Simulation summary

PET-OMat-S (machine-learned potential) gives Pb3ZnSSe3 (Amm2) a volume of 29.1 Å³ per atom.
HSE12 predicts that Sr2In (P-62m) has a volume of 40.8 Å³ per atom.
r²SCAN gives ordered Zr0.5Ti0.5Ir3 (Fm-3m) (uniaxially strained by +1.6% along [001]) a volume of 15.0 Å³ per atom.
PET-OMat-S (machine-learned potential) predicts that Li14P2N6O3 (P-3) (+2.4% biaxial strain in the (0001) plane) has a volume of 9.3 Å³ per atom.
rev-vdW-DF2 gives ordered SiS1.5Se0.5 (P1) (P1 configuration) a volume of 25.1 Å³ per atom.
PBEsol predicts that beta-PbO2 (+1% equibiaxial strain in (110)) has a volume of 14.4 Å³ per atom. In experiments on unstrained PbO2 (P42/mnm), the volume is 13.88 Å³/atom (diffraction).
LDA gives L10 TiRh (uniaxially strained by -1.5% along [001]) a volume of 14.0 Å³ per atom. In experiments on unstrained TiRh (P4/mmm), the volume is 14.95 Å³/atom (diffraction).
PBEsol predicts that NbWPtCu (Pmm2) (pressurized to 4 GPa) has a volume of 14.6 Å³ per atom.
r²SCAN gives Hg2C (Fm-3m) a volume of 18.0 Å³ per atom.
SevenNet-l3i5 (machine-learned potential) predicts that TiMoIr2Co4 (Cmmm) has a volume of 12.7 Å³ per atom.
PET-OMat-S (machine-learned potential) gives Zr4HfMoN6 (C2/m) a volume of 13.5 Å³ per atom.
r²SCAN+rVV10 gives VOCl2 (C2/m) a volume of 18.1 Å³ per atom.
PET-OMat-S (machine-learned potential) gives Pb3Zn3S2Te4 (P4mm) a volume of 29.1 Å³ per atom.
r²SCAN gives Mg3ZnV2O8 (R-3m) (uniaxially strained by -2.4% along [0001]) a volume of 10.3 Å³ per atom.
MACE-MPA-0 (machine-learned potential) predicts that CuNbO3 (P21/c) (+1.6% biaxial strain in the (100) plane) has a volume of 11.8 Å³ per atom. As measured, unstrained CuNbO3 (C2/m) has a volume of 13.54 Å³/atom (diffraction).
r²SCAN gives HfZrMoTiO8 (P222) a volume of 10.6 Å³ per atom.
PBEsol gives In5AlGa2PAs7 (Pm) a volume of 25.7 Å³ per atom.
r²SCAN+D3(BJ) gives C10H6Te2 (P-1) (-1.2% equibiaxial strain in (001)) a volume of 12.3 Å³ per atom. In the lab, unstrained C10H6Te2 (P-1) shows a volume of 13.11 Å³/atom (298 K, diffraction).
SevenNet-0 (machine-learned potential) predicts that Ba4NiAsO8 (Cmmm) has a volume of 15.8 Å³ per atom.
r²SCAN predicts that Ni8Cd (I4/mmm) has a volume of 11.4 Å³ per atom.
HSE06 predicts that TiWMn4 (P-3m1) has a volume of 12.0 Å³ per atom.
optPBE-vdW gives Ba2AuCuP2 (P-6m2) (pressurized to 6 GPa) a volume of 23.2 Å³ per atom.
PET-OMat-S (machine-learned potential) gives La2SiO5 (C2/c) (-3% equibiaxial strain in (001)) a volume of 16.1 Å³ per atom.
r²SCAN gives K4InBrCl4 (Cm) (+2.4% equibiaxial strain in (001)) a volume of 33.3 Å³ per atom.
rVV10 gives BaVMnP2 (I-4m2) (remark: doubtful) a volume of 20.0 Å³ per atom.
PET-OMat-S (machine-learned potential) predicts that AgCuZnSnSe4 (C2) (I-4 order) has a volume of 25.5 Å³ per atom.
HSE06+D3(BJ) predicts that C6H4Br2O2Se (Pc) has a volume of 13.8 Å³ per atom. Measurements on C6H4Br2O2Se (Pc) find a volume of 13.96 Å³/atom (120 K, diffraction).
MACE-MPA-0 (machine-learned potential) predicts that BaNi3 (R-3m) (+3% equibiaxial strain in (0001)) has a volume of 21.2 Å³ per atom.
rVV10 predicts that alpha-tetrathiafulvalene (C6H4S4) has a volume of 13.6 Å³ per atom. In experiments on C6H4S4 (P21/c), the volume is 14.38 Å³/atom (290 K, diffraction).
HSE06 predicts that CuAg5As2S8 (C2) (at 0.5 GPa) has a volume of 21.9 Å³ per atom.
r²SCAN gives LaY2Co4Ga2 (C2/m) a volume of 18.7 Å³ per atom.
r²SCAN gives ScTe (P63/mmc) (-0.75% equibiaxial strain in (10-10)) a volume of 25.2 Å³ per atom. In the lab, unstrained ScTe (P63/mmc) shows a volume of 24.71 Å³/atom (293 K, diffraction).